formula  space group  case  experiment  functional  remark  result
BaSrZr2O6  Imm2  at 20 GPa  -  r2SCAN  -  effective mass of electrons 0.66 m_0
Al2In2SbAs3  Pm, no. 6  -  -  PET-OMat-S (machine-learned potential)  -  elastic-constant Debye temperature T_D 271.5 K
Pb2ScPS6  Fm-3m, no. 225  -  -  PBE  -  D(E) averaged from about 0.2 eV below to about 0.2 eV above E_F 0.452 states/eV per atom
Al2B2N3Sb  P3m1, no. 156  under an applied pressure of 15 GPa  -  PBEsol  -  atomic volume 10.2 A^3/atom
GaSe  F-43m  -  GaSe (P63/mmc): volume 24.24 Å³/atom (diffraction)  r2SCAN+D3(BJ)  -  atomic volume 27.9 A^3/atom
Zn3Hg2CdSe6  Cm, no. 8  -  -  PBE+D3(BJ)  doubtful: it includes the strain energy of another functional's geometry  E_f -0.46 eV atom⁻¹
Sn9Si7  Cmm2, no. 35  (001)-plane biaxial strain: +0.8%  -  LDA  -  D(E) averaged from about 0.4 eV below to about 0.4 eV above E_F 0.089 states/eV per atom
Si2GeC  Cm  -  -  LDA  -  atomic volume 14.6 A^3/atom